compound, space group, functional, mean atomic volume [Å^3/atom], experiment
rubidium bismuth chloride RbBiCl4, No. 13, r2SCAN+rVV10, 32.1, -
Ba24Pt3Ti20SnO72, P3m1, r2SCAN meta-GGA, 13.4, -
cubic perovskite LaAlO3, -, HSE06 hybrid DFT, 10.8, volume = 11.11 Å³/atom (diffraction)
Mg2AuGa, P21/m, r2SCAN meta-GGA, 18.6, -
aluminum tungsten oxide Al2WO6, No. 136, r2SCAN+U, 9.6, -
K2Sb4O11, No. 12, r2SCAN meta-GGA, 15.6, -
bismuth magnesium titanium oxide Bi2MgTiO6, No. 146, r2SCAN meta-GGA, 12.6, -
alpha-ZrNI, No. 59, r2SCAN+D4, 24.6, -
Sr3Pd4Sb4, Immm, r2SCAN meta-GGA, 25.6, -
cubic double perovskite Ba2CaOsO6, -, r2SCAN meta-GGA, 14.6, volume = 14.60 Å³/atom (diffraction)
Ce2CuGe, Pmn21, r2SCAN meta-GGA, 24.9, -
scandium tin boride Sc3SnB, No. 221, r2SCAN+rVV10, 19.9, volume = 19.10 Å³/atom (diffraction)
LaSbS3, P21/c, r2SCAN+rVV10, 25.7, -
Hf-Zn compound HfZn4, No. 87, r2SCAN meta-GGA, 15.7, -
Zn2Si2As3P, No. 5, r2SCAN+rVV10, 20.6, -
Nb-In compound Nb5In2, No. 12, r2SCAN+rVV10, 18.8, -
PtGe7Te16, No. 82, r2SCAN+rVV10, 31.8, -
MgFeTi(PO4)3, No. 161, r2SCAN+U, 12.0, -
vanadium gallium tin carbide V4GaSnC2, No. 187, r2SCAN meta-GGA, 12.6, -
Sc-Au-Hg compound Sc3Au2Hg3, No. 189, r2SCAN meta-GGA, 20.6, -
Fe2AsS3, No. 6, r2SCAN meta-GGA, 14.2, -
barium titanium oxide Ba4Ti3O10, No. 42, r2SCAN+rVV10, 13.8, -
Na-Sr-Al compound Na3Sr4Al5, No. 194, r2SCAN+rVV10, 28.5, -
Sr-Cu-Sn compound Sr2CuSn3, No. 69, r2SCAN meta-GGA, 29.7, -
SrCaYBiO6, No. 2, r2SCAN meta-GGA, 14.3, -
Ga5As3Te3, No. 7, r2SCAN+rVV10, 26.1, -
NaSrHfNbO6, No. 216, r2SCAN meta-GGA, 13.2, -
HgGa4As4Se, No. 160, r2SCAN+rVV10, 23.6, -
Zn16Be16Te31S, No. 44, HSEsol, 24.5, -
brannerite-type CdV2O6, -, r2SCAN meta-GGA, 11.9, volume = 12.01 Å³/atom (diffraction)
MgCrO4, Cmcm, r2SCAN+U, 12.1, volume = 11.78 Å³/atom (diffraction)
Mg7Ta16SbO48, Fmmm, HSE06 hybrid DFT, 11.6, -